Computed values

CHGNet 0.3.0 (machine-learned potential) run on PbCdS2 in P3m1, #156 finished: volume = 29.9 Å³ per atom
RPBE run on ScAlO3 in R3c, #161, -3.6% [0001] uniaxial strain finished: volume = 9.9 Å³ per atom; vs lab value: unstrained ScAlO3 (Pnma): volume 9.30 Å³/atom (293 K, diffraction)
SevenNet-l3i5 (machine-learned potential) run on LaTaO4 in P-4m2, #115, pressurized to 2.5 GPa (remark: doubtful) finished: volume = 12.0 Å³ per atom; vs lab value: LaTaO4 (Cmc21) at ambient pressure: volume 13.70 Å³/atom (diffraction)
PBEsol run on Mn4NiZn5 in Cmmm, +2% biaxial strain in the (001) plane finished: volume = 12.5 Å³ per atom
PBEsol run on Hf2SiN4 in Fd-3m, #227, +3% biaxial strain parallel to (111) finished: volume = 11.8 Å³ per atom
PBEsol run on Fe2SbTe in P-6m2, +1.6% uniaxial strain along [0001] finished: volume = 16.9 Å³ per atom
PBEsol run on La2WO6 in Ccce, #68 finished: volume = 14.6 Å³ per atom; vs lab value: La2WO6 (Pmn21): volume 15.04 Å³/atom (298 K, diffraction)
PET-MAD-S 1.6 (machine-learned potential) run on SnSi4C3Ge2 in P3m1, #156 finished: volume = 15.3 Å³ per atom
PBEsol run on TiNbCl6 in Fm-3m, #225, pressurized to 1 GPa finished: volume = 26.5 Å³ per atom
PBE run on TaMoC2 in R-3m, #166, pressurized to 9 GPa finished: volume = 10.5 Å³ per atom
GFN1-xTB (tight binding) run on Ga3P2As in P-4m2, #115, +2.25% [100] uniaxial strain finished: volume = 23.2 Å³ per atom
PBEsol run on YNbO4 in P2/c, #13, +2.4% biaxial strain parallel to (001) finished: volume = 12.4 Å³ per atom; vs lab value: unstrained YNbO4 (C2/c): volume 12.36 Å³/atom (diffraction)
PBEsol run on ZnCdTe2 in I-42d, #122 finished: volume = 31.0 Å³ per atom
PBE run on TiY2Ge2 in P4/mbm, #127 finished: volume = 21.9 Å³ per atom
PBE run on HfWO5 in I4mm, #107 finished: volume = 19.7 Å³ per atom
PBE run on SiO2 in C2, #5 finished: volume = 17.5 Å³ per atom; vs lab value: SiO2 (P3221): volume 12.57 Å³/atom (diffraction)